crystal  space group  case  method  remark  result  measured
Mn2NH  R-3m  -  PBE  -  DOS within ~0.2 eV of EF 0.473 states/eV per atom; ⟨vF⟩ 3.004 10⁵ m/s; degree of spin polarisation around EF -16.93 %; largest single-site spin moment (m_max) 1.882 Bohr magnetons  -
SnPBr  P3m1  -  rVV10  -  wavenumber of the lowest-lying optical phonon at the Brillouin zone centre (negative if imaginary) 28.19 cm⁻¹  -
VCuSrF7  C2  -  PBE+U  -  volume per atom 13 Å^3/atom  -
GaIn4AlTe3Se3  -  2D sheet, biaxially strained in plane by +1.5%  PBE  doubtful  E_vac − E_VBM 5.4 eV  -
Sn2ZnCdO6  R3  ε = -1.5% along [11-20], all other strain components zero  PET-OMAD-S (machine-learned potential)  -  energy relative to the unstrained structure 2.341 meV per atom; tension-positive uniaxial stress -4.135 GPa  -
KCsH2  R-3m  with the lattice vectors of CsRbH2  revTPSS  -  computed minimum direct band gap 3.124 eV  -
sellaite (magnesium fluoride)  -  -  PBEsol  -  volume per atom 11 Å^3/atom  volume 10.87 Å³/atom (diffraction)
W3MoTe8  P-6m2  +2.4% uniaxial strain along [11-20], other dimensions held  PBEsol  doubtful  orientationally averaged effective hole mass (harmonic average) 1.312 mₑ  -
Hf3TiN4  Pm-3m  -  optB88-vdW  -  DOS within ~0.2 eV of EF 0.375 states/eV per atom  -
Si6Ge5Sn  P3m1  -  rev-vdW-DF2  -  DOS within ~0.4 eV of EF 0.070 states/eV per atom  -
Zn3SSe2  I-4m2  -  PET-OMat-S (machine-learned potential)  -  volume per atom 22 Å^3/atom  -
CuAl  Pm-3m  -  revTPSS  -  DOS within ~0.2 eV of EF 0.320 states/eV per atom; ⟨vF⟩ 8.842 10⁵ m/s  -
InMnO3  P63/mmc  -  TPSS  not the ground state  DOS within ~0.2 eV of EF 0.166 states/eV per atom; degree of spin polarisation around EF 19.70 %; largest single-site spin moment (m_max) 3.537 Bohr magnetons  InMnO3 (P63cm): ordered moment 3.25 μB (for Mn, at 1.5 K, by neutron diffraction, on a powder)
normal spinel magnesium aluminum oxide  -  -  PBEsol  -  ρ_calc 3.544 g/cm^3; mean nearest-neighbour (NN) spacing 1.927 Å; lattice parameter a 8.109 Å; mean distance d_avg of the 6 nearest atoms from the Al site 1.924 Å  density 3.578 g/cm³ (single crystal), a = 8.083 Å (face-centred cubic)
AlH3  R-3c  +2% uniaxial strain along [0001], other dimensions held  r2SCAN  -  average electron effective mass 0.32 mₑ  -
TiHfC2  R-3m  -  optB88-vdW  -  DOS within ~0.2 eV of EF 0.147 states/eV per atom  -